[DFT-LDA] CrNaSi2O6 [C2/c]: bulk modulus = 130 GPa [expt.: bulk modulus = 134 GPa (with a fitted pressure derivative of 2.0, by high-pressure x-ray diffraction, on a single crystal)]
[DFT (PBE)] gamma-CuI: bulk modulus = 39 GPa [expt.: bulk modulus = 36.6 GPa (powder, high-pressure neutron diffraction)]
[r2SCAN meta-GGA] Re2C [P6_3/mmc]: bulk modulus = 428 GPa [expt.: bulk modulus = 375 GPa (single crystal, single-crystal XRD under compression)]
[r2SCAN0, Reuss's bound, as under hydrostatic pressure] huntite-type GdFe3B4O12: bulk modulus = 185 GPa
[r2SCAN+D4] Sr2Co2O5 [Ima2]: bulk modulus = 110 GPa
[DFT (PBEsol)] pyrite-type NiS2: bulk modulus = 121 GPa [expt.: bulk modulus = 109 GPa (vaesite, isothermal, linear P-V fit to 4 GPa, static compression)]
[r2SCAN+D3] tetragonal WBaO4: bulk modulus = 66 GPa [expt.: bulk modulus = 52 GPa (scheelite, 300 K, powder x-ray diffraction under pressure)]
[B3LYP] hcp Gd: bulk modulus = 38 GPa [expt.: bulk modulus = 39 GPa]
[r2SCAN+rVV10, Reuss's bound, as under hydrostatic pressure] Cs2W3O9(TeO3) [P63]: bulk modulus = 54 GPa
[optB88-vdW] CaWO4 [I41/a]: bulk modulus = 83 GPa [expt.: bulk modulus = 77.28 GPa (tetragonal, 295 K, Hill average of measured adiabatic single-crystal elastic constants)]
[PBE+U, Reuss's bound, as under hydrostatic pressure] orthorhombic VInO4: bulk modulus = 73 GPa [expt.: bulk modulus = 69 GPa (powder, synchrotron X-ray diffraction in a diamond-anvil cell)]
[HSE06+D3] HgIn2Te4 [I-42m]: bulk modulus = 34 GPa [expt.: bulk modulus = 29.9 GPa (defect stannite, single crystal, 77 K, ultrasonic)]
[PBE, Reuss's bound, as under hydrostatic pressure] CrCuO2 [R-3m]: bulk modulus = 133 GPa [expt.: bulk modulus = 156 GPa (delafossite, rhombohedral, powder, high-pressure XRD)]
[DFT-LDA] alpha-NiS: bulk modulus = 175 GPa [expt.: bulk modulus = 156 GPa (NiAs type, isothermal, powder XRD)]
[optB88-vdW] B2 NiAl [Pm-3m]: bulk modulus = 161 GPa [expt.: bulk modulus = 166 GPa]
[optB88-vdW] filled skutterudite Fe4PrP12: bulk modulus = 149 GPa